Computed values

HSEsol gives Bi3 Sb2 Se1 (space group P-3m1) (at the lattice parameters of Bi3Sb2Te) a calculated bandgap of 0.00 eV.
HSE06 predicts that Ag2 Al1 Na2 (space group Immm) has a lowest zone-center optical phonon frequency (negative if imaginary) of 59.55 cm^-1.
r²SCAN predicts that Cu3 O4 Sr1 (space group Cmmm) (uniaxial strain ε = -1% along [010]) has a largest single-site spin moment (m_max) of 0.572 μ_B, a strain-induced change in total energy of 1.193 meV atom⁻¹ and a uniaxial stress σ (positive in tension) of -2.876 GPa.
HSEsol gives Al1 Pd1 Y1 Zn2 (space group Imm2) a K_0 of 95 GPa.
optB88-vdW gives Al1 Fe1 Mn1 W1 (space group F-43m) (-1% (001) biaxial strain) a DOS near E_F (about ±0.2 eV) of 0.219 states/eV per atom, a Fermi-surface average of v_F of 2.201 10⁵ m/s, a strain-induced change in total energy of 3.789 meV atom⁻¹ and a mean biaxial stress (tension positive) of -4.822 GPa.
PBEsol gives Mg4RhPd (space group P4/mmm) a lowest zone-center optical phonon frequency (negative if imaginary) of 62.51 cm^-1.
BEEF-vdW predicts that O2 Rb1 Sc1 (space group P63/mmc) (at a pressure of 6 GPa) has a lowest zone-center optical phonon frequency (negative if imaginary) of 74.41 cm^-1.
MACE-MPA-0 (machine-learned potential) predicts that In1 V3 (space group Pm-3n) has a lowest zone-center optical phonon frequency (negative if imaginary) of 48.64 cm^-1.
r²SCAN+rVV10 predicts that O1 Y3 (space group P6322) (at the lattice parameters of Sc3O) has a DOS near E_F (about ±0.2 eV) of 0.988 states/eV per atom.
BEEF-vdW gives Ga5P3Sb2 (space group I-4m2) an average volume per atom of 24.5 Å³/atom.
r²SCAN predicts that potassium hexafluororuthenate(V) (space group R-3) (remark: doubtful) has a ρ of 2.569 g/cm3, a cell parameter a of 6.046 Å, a lattice constant c of 15.57 Å and a ⟨d⟩ from the K site to its 6 NNs of 2.641 Å. Experiment gives KRuF6 (R-3) a = 7.46 Å (powder X-ray diffraction).
PBEsol predicts that Al2 Y1 Zn3 (space group P6/mmm) has a ρλ perpendicular to the c-axis of 11.80 10⁻¹⁶ Ω m², a c-axis resistivity scaling figure of merit (ρ_0λ) of 11.56 10⁻¹⁶ Ω m², a Poisson's ratio (Voigt–Reuss–Hill average) of 0.265, a longitudinal wave velocity of the polycrystalline aggregate of 5.116 km/s, a S-wave velocity of the polycrystalline material of 2.893 km/s and a Debye temperature (elastic) of 372.2 K.
vdW-DF3-opt2 predicts that PdGe (space group P213) (at 5 GPa) has a DOS near E_F (about ±0.2 eV) of 0.302 states/eV per atom.
HSE06 predicts that Ag1 Ba1 Br1 I5 (space group P1) has a calculated bandgap of 0.00 eV.
HSE06 predicts that C6 N6 Na2 Ru1 Zn1 (space group Fm-3m) has a calculated bandgap of 3.77 eV.
PBEsol predicts that F6 Hg1 Li1 Na1 (space group P312) (remark: without LO-TO splitting) has a highest-frequency Γ mode without LO–TO splitting of 419 cm^-1.
r²SCAN gives Ag1 La1 O2 (space group P63/mmc) a ρ of 7.215 g/cm3, an average nearest-neighbor distance ⟨d_NN⟩ of 2.480 Å, a cell parameter a of 3.689 Å, a lattice constant c of 10.89 Å and a ⟨d⟩ from the Ag site to its 6 NNs of 2.638 Å.
PBEsol gives Al1 Au1 Mo1 (space group I4mm) (remark: without LO-TO splitting) a highest-frequency Γ mode without LO–TO splitting of 320 cm^-1.
PBEsol gives Hf1 O8 Si2 Sn1 (space group Cmmm) a long-wavelength refractive index n_∞ averaged over polarisation directions of 2.050.
r²SCAN predicts that Ba1 Ca2 O1 P2 Sr1 (space group I4mm) (uniaxial strain ε = -1% along [001]) has a strain-induced change in total energy of 0.685 meV atom⁻¹ and a uniaxial stress σ (positive in tension) of -0.906 GPa.
PBEsol gives rhombohedral praseodymium aluminate a DOS near E_F (about ±0.4 eV) of 1.141 states/eV per atom, a spin polarization near the Fermi level of 100 % and a largest single-site spin moment (m_max) of 1.893 μ_B.
PBEsol gives Cs1 O4 Rb1 Y2 (space group P-6m2) (at the lattice parameters of CsRbLa2O4) (remark: without LO-TO splitting) a highest-frequency Γ mode without LO–TO splitting of 424 cm^-1.
r²SCAN predicts that Hf1 Pt1 Zr1 (space group P4/nmm) has a ρ of 13.13 g/cm3, an average nearest-neighbor distance ⟨d_NN⟩ of 2.874 Å, a cell parameter a of 3.334 Å, a lattice constant c of 10.57 Å and a ⟨d⟩ from the Hf site to its 14 NNs of 3.135 Å.
r²SCAN gives Ge1 Mg1 Se2 (space group P-3m1) a ΔH_f of -0.73 eV per atom.